DFT results

Within GFN1-xTB (tight binding), BN (Fmm2) (-1.5% biaxial strain in the (010) plane) is found to have an energy relative to the unstrained cell of 14.63 meV/atom and a mean in-plane stress, positive in tension of -17.42 GPa.
Within GGA-PBEsol, SrAuSi3 (I4mm) ((001)-plane biaxial strain: +2.25%) is found to have a volume of 19.4 Å³ per atom.
Within MACE-MPA-0 (machine-learned potential), Nb4C3 (R-3m) (-0.5% [11-20] uniaxial strain) (remark: doubtful: the cells may differ in a second way, such as a distortion that only some of them made, so their differences needn't come from the stated change) is found to have an energy relative to the unstrained cell of -0.156 meV/atom and a uniaxial stress, positive in tension of -1.391 GPa.
Within GGA-PBEsol, MgZnO2 (R3m) (+2.4% biaxial strain in the (0001) plane) is found to have an electron effective mass of 0.23 electron masses.
Within LDA (VWN), Sr2Pb2O3S (Fmm2) is found to have an electron effective mass of 0.32 electron masses.
Within LAK, HfZrO4 (R-3m) is found to have a formation energy of -3.81 eV per atom.
Rb2Ge2Cl3Br3 (P-4m2) was studied in HSE06@PBE, where its calculated band gap equals 0.86 eV.
Within SCAN, Zr3CN (R3m) is found to have a calculated band gap of 0.00 eV.
Sc2In3GaN6 (P4mm) (+2.4% [001] uniaxial strain) was studied in GGA-PBE, where its lattice constant a equals 3.228 Å, its lattice constant c equals 14.09 Å, its density equals 6.652 g/cm³, its mean distance to the nearest neighbour equals 2.224 Å, its shortest distance from Sc to its first shell of neighbours equals 2.126 Å and its longest distance from Sc to its first shell of neighbours equals 2.484 Å.
Within GGA-PBEsol, Ba2FeNbO6 (I4/mmm) is found to have a volume of 13.2 Å³ per atom.
Within r²SCAN, HfV5CN5 (P3m1) is found to have a density of states within about 0.4 eV of the Fermi level of 0.655 states/eV per atom.
Within LDA, SnGe (P6_3mc) ((11-20) biaxial strain, ε_∥ = +2.4%, ε_⊥ = 0) (remark: without LO-TO splitting) is found to have a highest zone-center phonon of 230 cm⁻¹.
Within GGA-PBEsol, Rb2LiSbI6 (Fm-3m) is found to have a formation energy of -1.14 eV per atom.
Within HSE, MgFeO3 (R-3) is found to have a magnetic moment of 0.40 μB per atom.
Ga4N3As (P3m1) (+3% strain along [1-100], no Poisson relaxation) was studied in LDA, where its density of states within about 0.2 eV of the Fermi level equals 0.110 states/eV per atom, its energy relative to the unstrained cell equals 7.121 meV/atom and its uniaxial stress, positive in tension equals 5.973 GPa.
RuCoAl2 (P4/mmm) was studied in SevenNet-0 (machine-learned potential), where its formation energy equals -0.68 eV per atom.
Within PBE+D3, In2O3 (R-3) is found to have a volume of 14.0 Å³ per atom. When In2O3 (R-3c) is measured, the volume is 12.61 Å³/atom (diffraction).
Within vdW-DF-cx, LiLaPbP2 (Pmmm) ((001)-plane biaxial strain: -0.75%) is found to have a volume of 21.6 Å³ per atom.
In2AlBi3 (P3m1) was studied in SevenNet-0 (machine-learned potential), where its formation energy equals 0.04 eV per atom.
Within GGA-PBEsol, Mn2Sb (P4/nmm) (+2.25% shear strain between [001] and [110]) (remark: not the ground state) is found to have a magnetic moment of 1.66 μB per atom. As measured, unstrained Mn2Sb (P4/nmm) has a saturation moment per atom of 0.627 μB (0 K, absolute saturation).
GaAlO3 (R3c) was studied in GGA-PBE, where its electron effective mass equals 0.32 electron masses.
Within PET-OMAD-S (machine-learned potential), In2S (Pn-3m) is found to have a formation energy of 0.33 eV per atom.
In3BP4 (P-43m) (under an applied pressure of 0.5 GPa) was studied in GGA-PBE, where its volume equals 21.8 Å³ per atom.
Within PET-OMat-S (machine-learned potential), YSn3 (Fm-3m) (remark: without LO-TO splitting) is found to have a highest zone-center phonon of 102 cm⁻¹.